| Formula | Symmetry | Case | Functional | Remark | Result | observed |
|---|---|---|---|---|---|---|
| Ti3VO8 | Immm, no. 71 | (001) facet, slab thickness = 9.7 Å | DFT-PBEsol | - | surface energy per unit area 0.55 J m-2 | - |
| Zn2Ga2Al3 | P-1, no. 2 | neutral vacancy on the aluminum sublattice (next to 6 Al, 2 Ga and 4 Zn), 28-atom supercell, referenced to the pure elements | DFT (r2SCAN) | - | formation enthalpy 0.22 eV | - |
| CrIr3 | Pm-3m, no. 221 | - | PBEsol+DMFT | - | largest long-lived d-shell local moment in the paramagnetic state 0.998 μB; maximum equal-time d-shell moment 2.252 μB | - |
| YLuCl3F3 | Fmm2 | - | DFT (r2SCAN) | doubtful | harmonic mean of the directional hole effective masses 1.476 m0 | - |
| IrRh2Al8 | P1 | neutral N interstitial, 33-atom cell, from the pure elements | hybrid DFT (HSE06) | doubtful: it includes the strain energy of another functional's geometry | formation enthalpy -0.03 eV | - |
| Y3Si2 | P4/mbm, no. 127 | - | DFT-PBEsol | - | C33 115.5 GPa; C44 67.09 GPa; ν_VRH 0.244 | - |
| La2PtAuGe4 | P-1, no. 2 | - | DFT (r2SCAN) | - | energy of mixing ΔE_mix (reference states: LaPtGe2 and LaAuGe2, both in space group Cmcm) -4.796 meV atom⁻¹ | - |
| HgZn2S3 | P3m1, no. 156 | - | r²SCAN+SOC | - | electron effective mass m* 0.14 m0 | - |
| Ta3AlC2 MAX phase | - | - | WC | - | DOS within ~0.4 eV of E_F 0.197 states/eV per atom | - |
| NbPdSi | P-62m, no. 189 | - | PET-OMat-S (machine-learned potential) | - | C44 116.1 GPa; ν_VRH 0.324; speed of sound (longitudinal, polycrystalline) 5.908 km s⁻¹; transverse elastic wave velocity in the polycrystal 3.017 km s⁻¹; θ_D from the mean sound velocity 404.3 K | - |
| AcSCl | F-43m, no. 216 | - | DFT-PBEsol | - | volume per atom 28.1 A^3/atom | - |
| TaNb3AsP3 | Cm, no. 8 | nitrogen-on-phosphorus substitution (site 5 of 6), 1 in every 12 substituted | DFT-PBEsol | doubtful: it relaxed to a cell whose proportions differ from the given one's by over 8% | ΔE_sub 1.42 eV | - |
| Sr3Rh2Cu | R-3c | neutral Sr vacancy, 24-atom cell | hybrid DFT (HSE06) | - | DOS within ~0.4 eV of E_F 0.334 states/eV per atom | - |
| FeGeOS | P212121 | - | DFT-PBEsol | - | DOS within ~0.4 eV of E_F 0.491 states/eV per atom; spin polarization near the Fermi level -14.66 %; polycrystalline shear modulus in the Voigt-Reuss-Hill approximation 49.21 GPa; Hill-averaged Young's modulus 121.2 GPa; max. atomic spin moment m_s 1.214 μB; ν_VRH 0.231 | - |
| Ba3Sb2O | Pbam | Te substituting for Sb (site 2 of 2), 1 in 16 | DFT (r2SCAN) | - | lattice constant a 12.65 angstrom; unit cell dimension b 12.76 angstrom; unit cell dimension c 5.101 angstrom; mean distance between the dopant and the closest atom 3.241 angstrom; volume change per atom 0.251 % | - |
| Ta2O5 | C2/m, no. 12 | - | MS2 | - | volume per atom 17.7 A^3/atom | Ta2O5 (Pmmm): volume 12.73 Å³/atom (diffraction) |